DFT results

LiNbO3-type lithium tantalate, -1% uniaxial strain along [11-20]
functional: CHGNet 0.3.0 (machine-learned potential)
strain energy per atom: 0.500 meV atom⁻¹
uniaxial stress (tension positive): -1.420 GPa

rhombohedral Ag2Bi (R-3m, #166), on the lattice of Ag2In
functional: DFT (PBEsol)
nearest-neighbor distance averaged over all atoms: 2.820 angstrom
mean Bi-site bond distance (CN = 12): 3.030 angstrom

BaCaTi2O6 (P4mm), +3% biaxial strain in the (001) plane, other dimensions held
functional: DFT (PBE)
strain energy per atom: 22.91 meV atom⁻¹
average in-plane stress (σxx + σyy)/2 (tensile > 0): 8.786 GPa

orthorhombic Cr3CN2 (Immm, #71)
functional: PET-OMat-S (machine-learned potential)
formation enthalpy: -0.23 eV/atom

RbYCr2O6 (P4/mmm), -2.4% uniaxial strain along [100]
functional: RPBE
remark: doubtful: it includes the strain energy of another functional's geometry
strain energy per atom: 7.116 meV atom⁻¹

trigonal In2Al4AsPSb4 (P3m1, #156)
functional: PET-OMAD-S+D3(BJ) (machine-learned potential)
remark: without LO-TO splitting
top zone-centre optical mode: 419 1/cm

monoclinic Ta3VO10 (Pm, #6)
functional: DFT (PBE)
harmonic mean of the directional hole effective masses: 3.182 m₀

tetragonal Cd2PbP2 (P-4m2, #115)
functional: PET-MAD-S 1.6 (machine-learned potential)
formation enthalpy: 0.07 eV/atom

orthorhombic Ga2AlAs3 (Imm2, #44), +1.5% biaxial strain in the (001) plane
functional: PET-OMat-S (machine-learned potential)
strain energy per atom: 3.381 meV atom⁻¹
average in-plane stress (σxx + σyy)/2 (tensile > 0): 1.497 GPa

Sn2TiS6, 2D sheet
functional: DFT (r2SCAN)
ionization potential: 7.08 eV

cubic cadmium sulfide (F-43m, #216)
functional: DFT (r2SCAN)
bulk modulus K: 61 GPa
expt.: CdS (hexagonal, P63mc): bulk modulus = 59 GPa (293 K, polycrystal average from single-crystal data)

monoclinic sodium hydroxide, -2% biaxial strain in the (001) plane
functional: DFT (r2SCAN)
remark: doubtful
harmonic mean of the directional hole effective masses: 1.478 m₀

β-tin nitride
functional: SevenNet-0+D3(BJ) (machine-learned potential)
isotropic shear modulus μ (Hill approximation): 27.98 GPa
aggregate Young's modulus Y (VRH): 77.37 GPa
single-crystal elastic constant C11: 148.0 GPa
single-crystal elastic constant C12: 102.7 GPa
single-crystal elastic constant C13: 69.17 GPa
single-crystal elastic constant C33: 214.5 GPa
expt.: Sn3N4 (γ, spinel, Fd-3m): shear modulus = 64 GPa (nanoindentation)

h-magnesium oxide
functional: HSE06@PBE
computed minimum direct band gap: 5.011 eV
expt.: MgO (rock salt, Fm-3m): band gap = 7.83 eV

trigonal Cd4GeSiO8 (P3m1, #156)
functional: SevenNet-l3i5 (machine-learned potential)
bulk modulus K: 94 GPa

tetragonal Ca2TiMoO6 (I4/m, #87)
functional: DFT (PBE)
calculated density: 4.497 g/cm^3
nearest-neighbor distance averaged over all atoms: 2.077 angstrom
cell parameter a: 5.467 angstrom
unit cell dimension c: 7.906 angstrom
mean Ca-site bond distance (CN = 12): 2.766 angstrom

tetragonal WMo3N2 (P-4m2, #115), P-4m2 order with 50% unlike pairs
functional: PET-OMAD-S (machine-learned potential)
volume: 11.8 Å3/atom

orthorhombic NaLaHf2O6 (Amm2, #38)
functional: MACE-MPA-0 (machine-learned potential)
formation enthalpy: -3.42 eV/atom

Er3Mn6Ge2 (Im-3m)
functional: DFT (PBE)
cell parameter a: 9.046 angstrom

rhombohedral CdZnO2 (R3m, #160), +0.5% biaxial strain in the (11-20) plane
functional: PBE+D4
strain energy per atom: 0.350 meV atom⁻¹
average in-plane stress (σxx + σyy)/2 (tensile > 0): 0.783 GPa

PbGe (F-43m)
functional: revPBE
average DOS within approximately ±0.2 eV of the Fermi level: 0.195 states/eV per atom
Fermi-surface average of vF: 7.648 10⁵ m/s

Mn6IrGe4 (R-3m)
functional: DFT (PBE)
volume: 13.7 Å3/atom

monoclinic WReS2Te2 (Pm, #6)
functional: r2SCAN+rVV10
remark: doubtful: it includes the strain energy of another functional's geometry
formation enthalpy: -0.37 eV/atom

tetragonal Cd2SSe (P-4m2, #115), -1.2% biaxial strain in the (001) plane
functional: Stillinger-Weber (force field)
volume: 25.8 Å3/atom